First-principles data

According to PBE, GeSiO4 (P21) (+1.6% uniaxial strain along [001], other dimensions held) has a calculated E_g of 4.23 eV. At the PBEsol level, BAlSbAs (Cm) shows a mean atomic volume of 20.5 Å³ per atom. According to PBEsol, SnGe2Si2 (Cm) (+1% biaxial strain in the (001) plane) has an E_strained − E_unstrained of 1.926 meV per atom and a mean biaxial stress (tension positive) of 1.348 GPa. According to PBEsol, SnHfSr₃O₇ (I4mm) has a calculated density of 6.484 g/cm^3, a mean nearest-neighbor separation of 2.166 Å, a lattice constant a of 4.083 Å, a cell length c of 20.64 Å and an average Sn-site bond length (6 nearest neighbors) of 2.042 Å. According to PET-OMat-S (machine-learned potential), PdSr₂O₃ (Immm) (+3.6% biaxial strain in the (001) plane, other dimensions held) (remark: without LO-TO splitting) has a highest-frequency Γ mode without LO–TO splitting of 508 cm-1. At the PET-OMAD-S (machine-learned potential) level, lithium arsenide (Li₃As) (P6₃/mmc) shows a G_VRH of 30.02 GPa, a VRH Young's modulus of 69.79 GPa, a single-crystal elastic constant C11 of 88.12 GPa, a single-crystal elastic constant C12 of 17.22 GPa, a single-crystal elastic constant C13 of 1.29 GPa and a single-crystal elastic constant C33 of 94.59 GPa. According to PBEsol, lithium hexafluorozirconate (Li₂ZrF₆) (P-31m) (+0.5% biaxial strain in the (0001) plane) has an E_strained − E_unstrained of 0.150 meV per atom and a mean biaxial stress (tension positive) of 0.453 GPa. At the PBE level, TlAg₂Li (I4/mmm) shows a mean atomic volume of 19.2 Å³ per atom. According to PBE, GaYN₂ (I4₁/amd) has a lowest zone-centre optic mode frequency (negative when imaginary) of -236.4 cm-1. According to GFN1-xTB (tight binding), AlB7N8 (Cmm2) (remark: doubtful: it relaxed to a cell whose proportions differ from the given one's by over 8%) has a mean atomic volume of 10.3 Å³ per atom. According to r2SCAN+D3(BJ), Zn₂CdMgO₄ (Pm) (+4.5% shear strain between [100] and [010]) has a direction-averaged hole mass m_h (harmonic mean) of 0.714 m0. At the PBE level, ordered Hf₀.₂₅Zr₀.₇₅O₂ (I-42m) (+1.6% biaxial strain in the (110) plane) shows a mean atomic volume of 11.7 Å³ per atom. According to PBE, sodium bisulfate (NaHSO₄) (P2₁/c) has an average electron effective mass of 0.56 m0. According to PET-MAD-S 1.6+D3(BJ) (machine-learned potential), ordered AlSe₀.₅S₀.₅ (P-6m2) has a lowest zone-centre optic mode frequency (negative when imaginary) of 16.19 cm-1. At the PBEsol level, MnPt₂Fe (Pmmm) (-3% uniaxial strain along [010], other dimensions held) shows a magnetic moment per atom of 0.00 μB/atom. At the PET-OMat-S (machine-learned potential) level, Ni2SbBr (P-4m2) (remark: without LO-TO splitting) shows a highest-frequency Γ mode without LO–TO splitting of 256 cm-1. At the PBE level, PdLaKO₃ (C2/m) (-0.8% biaxial strain in the (010) plane) (remark: doubtful) shows a direction-averaged hole mass m_h (harmonic mean) of 3.191 m0. According to PBE, WMoGe2Si2 (Amm2) has a mean density of states in a window of roughly ±0.4 eV centred on E_F of 0.195 states/eV per atom. At the r²SCAN level, Pb₂Si (Imm2) (-1.5% uniaxial strain along [100]) shows a lattice constant a of 4.434 Å, a cell length b of 13.70 Å, a cell length c of 6.601 Å, a calculated density of 7.331 g/cm^3, a mean nearest-neighbor separation of 2.741 Å and a shortest Pb–X distance (X in the first shell) of 2.688 Å. At the revPBE level, tetragonal tungsten disilicide (I4/mmm) (-1% biaxial strain in the (100) plane) (remark: without LO-TO splitting) shows a highest-frequency Γ mode without LO–TO splitting of 457 cm-1. As measured, WSi2 (I4/mmm) has a highest zone-centre phonon of 450 cm⁻¹ (film, Raman scattering). At the r2SCAN+rVV10 level, GaAlSb2 (P-4m2) shows a K_0 of 57 GPa. According to PBEsol, AlSc₃YN₅ (Cm) has a mean atomic volume of 11.3 Å³ per atom. According to PET-OMat-S (machine-learned potential), AlMg (R-3m) has a ΔE_f of 0.04 eV/atom. At the PBEsol level, MnFeNi6 (Cmmm) (+3% biaxial strain in the (001) plane) shows a mean atomic volume of 11.0 Å³ per atom.